First-principles data

Sc2BN3 (P3m1) by GGA-PBEsol → mean electron effective mass 0.31 electron masses
MoSeTe (R3m), (0001) biaxial strain, ε = -1% by GW (G0W0@PBE) → theoretical smallest direct gap 1.536 eV
BaSrZr₂O₆ (P4/mmm), shear strain of +5.4% between the [100] and [001] directions by optB88-vdW → theoretical band gap 2.97 eV
Ga₂Al₃P₂As₃ (R3m) by GGA-PBE → hole mass (harmonic mean over directions) 0.210 m_e
GST-225 (Cm), [001] axis strained uniaxially by -1.2% by PET-OMat-S (machine-learned potential) → energy relative to the unstrained cell 0.803 meV/atom, uniaxial stress, positive in tension -0.665 GPa
SnSc₂Te₄ (I4̄m2) by PET-OMAD-S (machine-learned potential) → elastic constant C44 16.60 GPa, Poisson's ratio (Hill average) 0.255, longitudinal speed of sound in a polycrystal 3.819 km/s, transverse speed of sound in a polycrystal 2.191 km/s, elastic Debye temperature 233.4 K
Y₃ScP₄ (Pm3̄m) by GGA-PBEsol → bulk modulus 93 GPa
MgCdO₂ (P4/mmm) by GGA-PBE → volume 12.3 Å³ per atom
FePt₂Ni₃ (P4/mmm), +2% (001) biaxial strain, out-of-plane dimension fixed by GGA-PBEsol → mean distance to the nearest neighbour 2.561 Å, shortest distance from Pt to its first shell of neighbours 2.625 Å, longest distance from Pt to its first shell of neighbours 2.688 Å
BaAg2O2 (I41/amd) by GGA-PBEsol (remark: doubtful: the differences between the cells may be largely numerical noise or rounding) → mean electron effective mass 0.97 electron masses
Pt₂PdNiSi₄ (Pm) by GGA-PBEsol → formation energy -0.64 eV per atom
TiZrO₄ (R3̄m), under 10 GPa pressure by PET-OMat-S (machine-learned potential) → volume 9.9 Å³ per atom
ScPb₂NbO₆ (Pmm2) by SevenNet-0+D3(BJ) (machine-learned potential) → volume 14.1 Å³ per atom
TaWS₄ (P6̄m2), (0001) biaxial strain, ε = +0.5% by PBE+D3(BJ) → density of states within about 0.2 eV of the Fermi level 0.387 states/eV per atom
Cu₂In₂HfSnO₈ (Imm2) by DFT-LDA → net magnetic moment 0.02 μB per atom
CuAgB₂H₈ (P3m1), lattice fixed to that of NaAgB₂H₈ by r2SCANh → theoretical smallest direct gap 3.372 eV
SnWO₅ (I4mm), under 6 GPa pressure by r2SCAN meta-GGA → theoretical smallest direct gap 2.997 eV
HgZnTe₂ (P3m1) by DFT-LDA → volume 30.5 Å³ per atom
Re2Se4Cl5 (P1) by DFT-LDA (remark: doubtful: it includes the strain energy of another functional's geometry) → formation energy -0.38 eV per atom
lanthanum niobate (P4̄m2), lattice fixed to that of YNbO₄ by GW (G0W0@PBE) → theoretical band gap 2.02 eV [measured: unstrained LaNbO4 (monoclinic fergusonite, C2/c): band gap 4.35 eV (powder, UV-vis diffuse reflectance)]
SiGe7 (Amm2), -1% uniaxial strain along [010] by Tersoff (force field) (remark: without LO-TO splitting) → highest zone-center phonon frequency 421 cm⁻¹
PbSi3 (P-3m1) by PET-OMAD-S (machine-learned potential) → volume 24.3 Å³ per atom
Mn₃Co₆Ga₂Sn (P3̄m1), [0001] axis strained uniaxially by -2.4% by GGA-PBEsol (remark: doubtful: the average over energy may be far from the value at the Fermi level itself, and can even change the other way) → spin polarisation near the Fermi level 57.81 %
MgZnSe₂ (Fd3̄m) by GGA-PBEsol → density 5.330 g/cm³, mean distance to the nearest neighbour 2.663 Å, lattice constant a 10.73 Å
B2 PtAl by MS2 → density of states within about 0.2 eV of the Fermi level 0.327 states/eV per atom, mean Fermi velocity 10.16 10⁵ m/s
Al₄PAs₂Sb (I4̄2m) by GGA-PBEsol → theoretical smallest direct gap 1.076 eV
Ga₂AlBN₄ (Pm), (001) biaxial strain, ε = -1% by GW (G0W0@PBE) → theoretical band gap 3.72 eV
diamond-cubic germanium (Fd3̄m) by SevenNet-0 (machine-learned potential) → volume 23.8 Å³ per atom [measured: volume 22.63 Å³/atom (diffraction)]
InAlSb₂ (R3m) by RPBE+D3 → theoretical band gap 0.53 eV
YGa₂InN₄ (I4̄m2) by GGA-PBEsol → volume 11.7 Å³ per atom
W2SiGe (Pmmm) by r2SCAN meta-GGA → density 13.02 g/cm³, mean distance to the nearest neighbour 2.573 Å, lattice constant a 3.252 Å, lattice constant b 3.989 Å, lattice constant c 4.606 Å, mean distance from the W site to its 12 nearest neighbours 2.813 Å
alpha-titanium monoxide (C2/m) by r2SCAN meta-GGA (remark: doubtful: it includes the strain energy of another functional's geometry) → formation energy -2.75 eV per atom [measured: formation enthalpy -542.6 kJ/mol (298 K, Kubaschewski thermochemical tables)]